First-principles data

Task: estimate the DFT-HSE06 result for Cu2CdSiSe2Te2 (C2) (-3% uniaxial strain along [001]).
Answer: volume 25.2 Å³ per atom

Task: estimate the DFT (LDA) result for W2B (ditungsten boride) (I4/mcm) (at p = 9 GPa).
Answer: density of states within about 0.2 eV of the Fermi level 0.578 states/eV per atom

Q: What does DFT-PBEsol give for PdSb (palladium antimonide) (Cmcm)?
A: The volume is 20.1 Å³ per atom.
In experiments on PdSb (P63/mmc), the volume is 20.10 Å³/atom (diffraction).

Q: What does DFT-HSE06 give for orthorhombic CaZrO3 (Pnma) (+2.4% biaxial strain in the (010) plane, other dimensions held)?
A: The mean distance to the nearest neighbour is 2.169 Å, the shortest distance from Zr to its first shell of neighbours is 2.100 Å and the longest distance from Zr to its first shell of neighbours is 2.137 Å.

Q: What does SevenNet-0 (machine-learned potential) give for AgF2H (R-3m) (remark: without LO-TO splitting)?
A: The highest zone-center phonon frequency is 1111 cm⁻¹.

Task: estimate the DFT-PBEsol result for CoNi3GeSi3 (R3).
Answer: formation energy -0.47 eV per atom

Task: estimate the DFT-r2SCAN result for Ag2CuIn (P3m1) (at p = 4 GPa).
Answer: lattice constant a 2.939 Å, lattice constant c 8.976 Å, density 9.750 g/cm³, mean distance to the nearest neighbour 2.734 Å, shortest distance from In to its first shell of neighbours 2.744 Å and longest distance from In to its first shell of neighbours 2.983 Å

Task: estimate the rSCAN result for SnGe4Si7 (P3m1) (remark: doubtful: the gap is so narrow that the bands may be crossed or inverted).
Answer: computed smallest direct gap 0.375 eV

Task: estimate the DFT-r2SCAN result for NpAl3 (Pm-3m) (+4.5% strain along the [110] axis, no transverse cell relaxation) (remark: not the ground state; doubtful).
Answer: lowest optical phonon at the zone centre (negative if imaginary) 143.5 cm⁻¹

Q: What does BEEF-vdW give for Rb2TiBr4I2 (C2/m)?
A: The formation energy is -1.57 eV per atom.

Q: What does DFT (LDA) give for PbSnS3 (Cmcm)?
A: The bulk modulus is 60 GPa.

Q: What does DFT-r2SCAN give for Fr3YLu2S6 (C2/m) (at p = 2 GPa)?
A: The volume is 27.9 Å³ per atom.

Q: What does DFT (LDA) give for Ir3Si2 (P-3m1) (-1% biaxial strain in the (0001) plane)?
A: The density of states within about 0.2 eV of the Fermi level is 0.203 states/eV per atom, the energy relative to the unstrained cell is 3.272 meV/atom and the mean in-plane stress, positive in tension is -3.649 GPa.

Q: What does CHGNet 0.3.0 (machine-learned potential) give for La2Pd2Ag (Cmmm) (under biaxial strain of -3% in the (001) plane)?
A: The energy relative to the unstrained cell is 9.633 meV/atom and the mean in-plane stress, positive in tension is -2.123 GPa.

Q: What does EV93 give for CsCl-type cesium bromide (-2.4% biaxial (110) strain at constant perpendicular cell length) (remark: doubtful)?
A: The hole mass (harmonic mean over directions) is 1.418 m_e.

Q: What does TM give for In4Bi (P-3m1) (remark: doubtful: it includes the strain energy of another functional's geometry)?
A: The formation energy is 0.02 eV per atom.

Q: What does r2SCAN+rVV10 give for Ta2PdNi3Al2 (P3m1) (remark: doubtful: the average over energy may be far from the value at the Fermi level itself, and can even change the other way)?
A: The density of states within about 0.2 eV of the Fermi level is 0.501 states/eV per atom.

Task: estimate the r2SCAN+D3(BJ) result for CI3F3Si (C2/m) (at 1.5 GPa).
Answer: volume 25.2 Å³ per atom

Task: estimate the DFT-r2SCAN result for MnNi2 (P21/m) (uniaxial strain ε = -1.5% along [100]) (remark: doubtful: the cells may be in different spin or electronic states, so their differences needn't come from the stated change).
Answer: density of states within about 0.4 eV of the Fermi level 1.063 states/eV per atom, spin polarisation near the Fermi level -8.38 % and largest spin moment on one atom 3.621 μB

Q: What does optB88-vdW give for SrAg2Si2 (I4/mmm) (under biaxial strain of +1% in the (001) plane)?
A: The density of states within about 0.2 eV of the Fermi level is 0.309 states/eV per atom, the energy relative to the unstrained cell is 1.287 meV/atom and the mean in-plane stress, positive in tension is 1.019 GPa.

Task: estimate the DFT-HSE06 result for W2FePt9 (P4/mmm).
Answer: density of states within about 0.4 eV of the Fermi level 0.534 states/eV per atom, spin polarisation near the Fermi level -71.26 % and largest spin moment on one atom 3.706 μB

Task: estimate the DFT-HSE06 result for zincblende cadmium selenide (+2.4% biaxial (110) strain at constant perpendicular cell length).
Answer: mean electron effective mass 0.10 electron masses
When CdSe (F-43m) is measured, the electron mass is 0.119 m_e (film, doped, 10.5 nm, 4.2 K, cyclotron resonance).

Q: What does HLE17 give for CsNbCl3 (P63/mmc) (remark: doubtful: a missing or small moment may come from starting with too little spin, or none)?
A: The density of states within about 0.2 eV of the Fermi level is 0.420 states/eV per atom.

Q: What does DFT-HSE06 give for Ba2MgAgAl4 (C2/m) (uniaxial strain ε = +0.8% along [010])?
A: The density of states within about 0.2 eV of the Fermi level is 0.496 states/eV per atom, the energy relative to the unstrained cell is 0.330 meV/atom and the uniaxial stress, positive in tension is 0.467 GPa.

Q: What does mTASK give for Cs2HgTe2 (C2/m) (remark: doubtful)?
A: The mean electron effective mass is 0.65 electron masses.

Q: What does vdW-DF2 give for InBNP (C2/m)?
A: The mean electron effective mass is 0.50 electron masses.

Q: What does r2SCAN+D3(BJ) give for SrPtO3 (P6322) (remark: without LO-TO splitting)?
A: The highest zone-center phonon frequency is 636 cm⁻¹.

Task: estimate the r2SCAN+D3(BJ) result for C28H24N2O4Te4 (P-1) (remark: doubtful).
Answer: hole mass (harmonic mean over directions) 2.074 m_e

Q: What does DFT-PBEsol give for Ru6In5Sn (Cmmm) (under biaxial strain of -1% in the (001) plane)?
A: The density of states within about 0.4 eV of the Fermi level is 0.959 states/eV per atom, the energy relative to the unstrained cell is 2.590 meV/atom and the mean in-plane stress, positive in tension is -2.526 GPa.

Q: What does DFT-PBEsol give for Cu2RhAl3 (P4/mmm)?
A: The volume is 13.0 Å³ per atom.

Task: estimate the DFT-r2SCAN result for IrPtCuAl3 (Pmm2).
Answer: density 8.984 g/cm³, mean distance to the nearest neighbour 2.454 Å, lattice constant a 4.042 Å, lattice constant b 4.159 Å, lattice constant c 5.848 Å and mean distance from the Ir site to its 10 nearest neighbours 2.790 Å

Q: What does r2SCAN+D3(BJ) give for Ta2Mo2S7Te (P3m1) (+1% strain along the [1-100] axis, no transverse cell relaxation)?
A: The mean distance to the nearest neighbour is 2.464 Å, the shortest distance from Mo to its first shell of neighbours is 2.406 Å and the longest distance from Mo to its first shell of neighbours is 2.708 Å.